Simulation summary

Formula	Space group	expt.	Theory	Result
cubic CdSe	Fm-3m	CdSe (P63mc): band gap 1.7 eV (bulk), density 5.74 g/cm³ (300 K); CdSe (hexagonal (α)): band gap 1.7 eV (direct)	r²SCANh	calculated least direct gap 2.06 eV; calculated band gap with spin-orbit coupling 0.46 eV; density 6.95 g/cm³; energy above competing phases 113 meV/atom
alpha-LiAlO2	-	LiAlO2 (P41212): volume 10.52 Å³/atom (diffraction)	r²SCAN+rVV10	volume 8 Å³/atom